| crystal | symmetry | case | theory | result | measured |
|---|---|---|---|---|---|
| orthorhombic CsGa<sub>5</sub>Sb<sub>6</sub> (010) | Pnn2 | - | r2SCAN+rVV10 | E<sub>vac</sub> − E<sub>VBM</sub> 1.77 eV | - |
| orthorhombic BaLa<sub>4</sub>O<sub>6</sub> | Cmcm | - | r2SCAN | energy width ΔE of the transparent range above the lowest plasmon resonance 0.02 eV; photon-energy span of the hyperbolic band 0.83 eV; CIE 1976 a,b chroma 21; L* value 40; a* value 19; yellowness (b*) 10 | - |
| BeAl2O4 | R-3 | (0001) surface | r2SCAN | γ<sub>surf</sub> 1.57 J m-2 | - |
| monoclinic tantala (Ta<sub>2</sub>O<sub>5</sub>) | C2/m | - | HSE06 | total magnetic moment per atom 0.00 Bohr magnetons per atom | - |
| triclinic copper metavanadate (CuV<sub>2</sub>O<sub>6</sub>) | P-1 | - | HSE06, on the structure from r2SCAN+U, of the electrons alone, at long wavelengths | birefringence magnitude 0.154; optical refractive index 2.129 | - |
| tetragonal Ni<sub>2</sub>Cu<sub>8</sub>Al | I4/mmm | - | r2SCAN | bulk modulus B 169 GPa | - |
| monoclinic MgAlSiP<sub>3</sub> | Cc | - | r2SCAN | volume per atom 20.8 Å^3/atom | - |
| trigonal Li<sub>6</sub>Zn<sub>2</sub>In<sub>4</sub>Ga<sub>8</sub>Se<sub>12</sub>S<sub>5</sub> | P-3m1 | - | r2SCAN+rVV10 | density ρ 4.52 g/cc; energy relative to competing phases 39 meV per atom; cohesive energy E<sub>c</sub> 3.45 eV per atom | - |
| Ca2SnGeO6 | R3 | - | r2SCAN | bulk modulus B 147 GPa | - |
| tetragonal CuBe<sub>2</sub>GaSe<sub>4</sub> | I-4 | - | r2SCAN | electronic dielectric permittivity ε<sub>el</sub> (r2SCAN meta-GGA) 6.89 | - |
| alpha-PbO2 | Pbcn | (110) surface | r2SCAN | γ<sub>surf</sub> 0.92 J m-2 | - |
| Ca3Ta2Si | P4/nmm | - | r2SCAN | volume per atom 26.7 Å^3/atom | - |
| sulvanite-type copper tantalum selenide | - | - | HSE06 | total magnetic moment per atom 0.00 Bohr magnetons per atom | - |
| orthorhombic cesium orthovanadate (Cs<sub>3</sub>VO<sub>4</sub>) | Pnma | - | HSE06 | computed direct gap E<sub>g</sub>^dir 5.41 eV; computed band-gap energy (incl. SOC) 5.41 eV | - |
| Li2Ag4Te3 | P2/c | - | r2SCAN+D4 | modulus of rigidity (G) 14 GPa; Young's modulus E 38 GPa | - |
| monoclinic YRh<sub>3</sub>O<sub>6</sub> | C2/m | - | r2SCAN | volume per atom 12.4 Å^3/atom | - |
| Cr2Ti2O7 | P-1 | - | r2SCAN+U | energy relative to competing phases 18 meV per atom | - |
| CoPtO2 | R-3m | - | r2SCAN | density ρ 11.61 g/cc; energy relative to competing phases -113 meV per atom; cohesive energy E<sub>c</sub> 5.10 eV per atom; density of states at the Fermi level 0.10 per eV per atom | - |
| cubic KMn<sub>7</sub>O<sub>12</sub> | Im-3 | - | r2SCAN | volume per atom 9.9 Å^3/atom | - |
| tetragonal GaBP<sub>2</sub> | I-42d | - | r2SCAN | density ρ 3.83 g/cc; energy relative to competing phases 131 meV per atom; cohesive energy E<sub>c</sub> 4.32 eV per atom | - |
| monoclinic Ca<sub>4</sub>ZrN<sub>3</sub> | P2<sub>1</sub>/m | - | r2SCAN | formation energy per atom -1.17 eV per atom | - |
| orthorhombic PrRhO<sub>3</sub> | Pnma | - | r2SCAN+rVV10 | density ρ 7.91 g/cc; energy relative to competing phases -73 meV per atom | - |
| monoclinic Zn<sub>2</sub>Te<sub>7</sub>O<sub>16</sub> | C2 | - | HSE06 | total magnetic moment per atom 0.00 Bohr magnetons per atom | - |
| trigonal copper antimony ditelluride (CuSbTe<sub>2</sub>) | P3m1 | - | HSEsol | computed direct gap E<sub>g</sub>^dir 0.85 eV; density ρ 6.64 g/cc; energy relative to competing phases 23 meV per atom | - |
| monoclinic Cu<sub>2</sub>Ti<sub>2</sub>O<sub>5</sub> | C2/m | - | r2SCAN+U | bulk modulus B 112 GPa | - |
| HgCd3Se4 | I-42m | temperature: 300 | r2SCAN+rVV10 | r2SCAN-BTE phonon thermal conductivity at room temperature, maximised over all directions 1.10 W/(m K); mean κ<sub>lat</sub> at room temperature with no phonon–isotope scattering (r2SCAN phonon BTE) 1.09 W/(m K); four-phonon contribution to the total scattering rate of heat-carrying phonons at room temperature (dispersion-corrected r2SCAN) 43 %; phonon mean free path at 50% cumulative lattice thermal conductivity at room temperature (BTE, r2SCAN) 8.8 nm; κ<sub>lat</sub> along the a axis at room temperature from the phonon Boltzmann equation in r2SCAN 1.07 W/(m K); r2SCAN lattice thermal conductivity κ<sub>L</sub> in the b direction at room temperature from the phonon Boltzmann equation 1.07 W/(m K) | - |
| hexagonal Cs<sub>3</sub>AgZnGaSb<sub>3</sub> | P-62c | - | HSE06+D3 | computed direct gap E<sub>g</sub>^dir 1.05 eV; density ρ 5.31 g/cc; energy relative to competing phases 13 meV per atom | - |
| tetragonal Na<sub>2</sub>Au<sub>2</sub>Zn | I4/mmm | - | r2SCAN | total magnetic moment per atom 0.00 Bohr magnetons per atom | - |
| tetragonal ordered Ti<sub>5</sub>Ge<sub>0.5</sub>Si<sub>2.5</sub> | I422 | - | r2SCAN | density ρ 4.69 g/cc; energy relative to competing phases 41 meV per atom; cohesive energy E<sub>c</sub> 5.38 eV per atom; density of states at the Fermi level 0.53 per eV per atom | - |
| trigonal Nb<sub>2</sub>CS<sub>2</sub> | P3m1 | - | HSE06+D3 | volume per atom 14.8 Å^3/atom | Nb2CS2 (P-3m1): volume = 15.82 Å³/atom (diffraction) |
| monoclinic Ge<sub>4</sub>Si<sub>3</sub>H<sub>2</sub>Se<sub>3</sub>Cl<sub>6</sub> | P2<sub>1</sub>/c | - | r2SCAN+rVV10 | density ρ 3.02 g/cc; cohesive energy E<sub>c</sub> 3.54 eV per atom | - |
| Na2PdSe2 | Cmc21 | - | vdW-DF-cx | formation energy per atom -0.80 eV per atom | - |